DFT results

We ran RPBE ΔSCF on r2SCAN+rVV10 geometries on an N atom (in C8H25MoN4; bonded to 2 C and Mo; N-C 1.45 Å, N-Mo 2.02 Å) of reacted Mo(NMe2)4 (turned into C8H25MoN4 (with H from the slab, on Ru)) on 1 ML H(fcc)/Ru(0001) (θ = 0.99 nm⁻²) (remark: its lab check passed, but had no case like this; other products may be lower) and found that its nitrogen 1s electron binding energy below the Fermi level after calibration against a single experimental peak is 397.64 eV.
We ran r2SCAN-D4//ωB97X-D3(BJ) on the gas-phase ligand exchange Pt(MeCp)(CH3)3 + SiH2Cl2 → Pt(MeCp)(CH3)2Cl + SiH2ClCH3 (remark: not checked against measurements; part of the path wasn't followed, so the barrier may be higher) and found that its enthalpy barrier at 298 K with respect to the free reactants on the singlet potential energy surface is 153.3 kJ mol⁻¹.
When Ta substituting for Mo adjacent to V_Te in free-standing monolayer 2H-MoTe2 is calculated with HSE06 (remark: such sites, shapes and spins missed their lab check), the total spin magnetisation (q = -1) is 0.0 Bohr magnetons, the nearest-neighbour Ta–Te distance in charge state -1 is 2.73 Å, the Bader charge of Ta for the defect in charge state -1 is 1.21 e, the nearest-neighbour Ta–Te distance in charge state -2 is 2.73 Å and the Bader charge of Ta for the defect in charge state -2 is 1.19 e.
We ran ωB97M-V//ωB97X-D3(BJ) on gaseous Hf(NMe2)3(OH) (name: tris(dimethylamido)(hydroxo)hafnium) (remark: more diffuse functions might bind the anion more; the ion is at best metastable) and found that its Hf 5d character of the added electron's orbital in the geometry-optimised anion is 29 %, its Hf 6s character of the added electron's orbital in the geometry-optimised anion is 23 %, its H 1s character of the added electron's orbital in the geometry-optimised anion is 4 %, its fraction of the relaxed anion's excess-electron orbital outside the occupied free-atom shells is 33 % and its rms radius of the anion orbital holding the extra electron after geometry relaxation is 2.9 Å.
When a Ga atom (bonded to 4 O; 3.46 Å from the defect) at an O vacancy (charge +2; the missing O was bonded to 2 In and 1 Zn; nearest metals In at 2.2 Å, Zn at 2.4 Å, In at 2.4 Å, In at 3.1 Å and Zn at 3.2 Å) in amorphous In-Ga-Zn oxide (In:Ga:Zn = 2:1:1) is calculated with LAK on r2SCAN geometries (remark: such values missed their lab check; a learned potential made the glass), the C_Q(⁷¹Ga) is 26.5 MHz.
We ran r2SCAN ΔSCF on r2SCAN+rVV10 geometries on a C atom (in C2H5S; bonded to 2 H, C and S) of reacted EtSH (split into C2H5S (on Hf) and H (on O)) on bare monoclinic HfO2(-111) (coverage 0.76 per nm²) (remark: its lab check passed, but had no case like this; other products may be lower) and found that its C 1s binding energy (referenced to the vacuum level of the adsorbate-free surface, calibrated to one measured line) is 290.09 eV.
We ran RPBE on rescaled r2SCAN geometries on chlorine trapped by the molybdenum vacancy in Mo3Al in No. 223 (Cl with 3 Al and 6 Mo neighbors) (remark: not checked against measurements) and found that its E_b of interstitial Cl to the vacancy (no ZPE, E_b > 0 for attraction) is 5.48 eV and its E_b(Cl–vacancy) for interstitial Cl (positive = bound, incl. r²SCAN ZPE) is 5.51 eV.
We ran r2SCAN on HSE06 geometries on H in an interstitial position adjacent to F in an interstitial position in quartz (silica) in No. 154 (charge +1, spin 1/2, about C1 symmetry, nucleus: Si with 4 O at 1.59 to 1.69 Å, 1.69 Å from the atom with the most spin) (remark: HSE06, which gave the structure, may spread the hole too far; the isotropic part lacks core polarization) and found that its isotropic ²⁹Si hyperfine parameter A_iso is 23.5 MHz and its anisotropic ²⁹Si hyperfine constant b (A∥ = a + 2b) is -0.56 MHz.
When an O atom (bonded to 4 In; 2.55 Å from the defect) at an O vacancy holding two H (charge 0; as two H on metals; the missing O was bonded to 2 In, 1 Ga and 1 Zn; nearest metals Ga at 2.2 Å, Zn at 2.2 Å, In at 2.2 Å, In at 2.3 Å and In at 3.6 Å) in amorphous In-Ga-Zn oxide (In:Ga:Zn = 10:1:1) is calculated with r2SCAN (remark: not checked against measurements; a learned potential made the glass; with the core hole its sign may differ), the ΔE_B(O 1s, initial state) with respect to the pristine-film O average is 0.20 eV and the initial-state O 1s core-level shift (CLS) from the same atom's binding energy in the pristine structure is -0.05 eV.
We ran r2SCAN on LaNi in Cmcm (axes a < c < b) and found that its a is 3.819 Å, its b lattice parameter is 11.046 Å and its cell parameter along the c axis is 4.315 Å. In the lab, it shows a = 3.907, b = 10.81, c = 4.396 Å (on the paper's own axes).
We ran rev-vdW-DF2 on cyclo[CH2CH2CH2CH2CH2CH2] on Si-terminated C54 TiSi2(111) (remark: this method missed its lab check on binding energies) and found that its Gibbs adsorption energy within the harmonic approximation at 200 °C and 10 Pa is 0.66 eV, its Gibbs adsorption energy within the harmonic approximation at 300 °C and 10 Pa is 0.88 eV and its Gibbs adsorption energy within the harmonic approximation at 400 °C and 10 Pa is 1.10 eV.
When a free-standing 0.83 nm diameter [2-1-10] nanowire of MoP in P-6m2 (12 atoms per repeat, as Mo6P6) is calculated with RPBE on rescaled r2SCAN geometries (remark: functionals differ widely on its moments), the g(E_F), electronic density of states per atom at the Fermi level is 0.718 states/(eV atom).
We ran optB88-vdW//rev-vdW-DF2 on the reaction Al(N(CH3)2)3* → Al(N(CH3)2)2* + N(CH3)2* on Al-terminated RuAl(100) (remark: the same calculation in rev-vdW-DF2 missed its lab check) and found that its E_a from the adsorbed reactant is 0.78 eV and its transition-state energy relative to the gas-phase reactant is -2.27 eV.
When H2O adsorbed on a full inhibitor layer of butylphosphonic acid (bound by BuPO3H2 + OH* → PC4H10O3* + H2O; 3.4 per nm²) on amorphous TiO2 surface with an OH density of 4.1 nm⁻² (lateral cell area: 1.46 nm²) is calculated with r2SCAN+rVV10 (remark: one patch of a glass that a learned potential made), the Δμ_z of the cell on adsorption, with z along the outward normal and positive meaning positive end outward is -0.08 e Å, the ZPE correction to the adsorption energy is 0.09 eV and the entropy change on adsorption (harmonic approximation, 250 °C, 1 bar) is -143 J/(mol K).
When the surface dissociation step CH2N* + * → HCN* + H* on Ni/Si-terminated NiSi(111) is calculated with RPBE//rev-vdW-DF2, the E_a from the adsorbed reactant is 1.39 eV.
When (111) cleavage through a layer of substitutional Se on Al sites in aluminum (Al) in No. 225 (Se coverage 3.63 atoms nm⁻² or 1 per 4 primitive 1×1 cells, no net cell charge, cleavage through a 2.30 Å interlayer gap) is calculated with RPBE on rescaled r2SCAN geometries (remark: not checked against measurements), the change in rigid work of separation per Se atom relative to the pure crystal is -0.94 eV, the peak cohesive stress in unrelaxed cleavage, approximated by the stress at r2SCAN's peak-stress opening is 7.51 GPa and the estimated change in peak cohesive stress (σ_max − σ_max,pure)/σ_max,pure at the r2SCAN peak-traction opening is -30.5 %.